Simulation summary

1. rock-salt ScN in Fm-3m: r2SCAN calculated band gap E_g 0.33 eV [experiment: band gap 1.2 eV (rock salt, ARPES)]
2. tetragonal zircon BiVO4 in I41/amd: PBE+U average volume per atom 14.8 Å³ per atom [experiment: volume 14.63 Å³/atom (diffraction)]
3. Ni2NbAl in Fm-3m: B3LYP average volume per atom 13.5 Å³ per atom
4. PdSe in P42/mbc, structure relaxed at the r²SCAN level: G0W0@HSE06 calculated band gap E_g 1.00 eV [experiment: PdSe (B34, P42/m): band gap 0.2 eV (polycrystal, thermal gap, n-type)]
5. hcp Tb: LAK lattice parameter along the a axis 3.683 Å, lattice constant c 5.945 Å [experiment: a = 3.599, c = 5.696 Å]
6. chalcopyrite CdGeAs2 in I-42d: PBE0 C33 85.4 GPa, C44 44.5 GPa, C66 41.8 GPa [experiment: C33 86.6 GPa (single crystal), C44 42.1 GPa (tetragonal, single crystal, 298 K), C66 40.8 GPa (chalcopyrite, single crystal, 290 K, ultrasonic wave velocity)]
7. Ce7Ni3 in P63mc: r2SCAN+D4 (remark: in its own antiferromagnetic order) total magnetic moment per atom 0.00 Bohr magnetons per atom
8. C15 GdRh2: vdW-DF-cx average volume per atom 17.4 Å³ per atom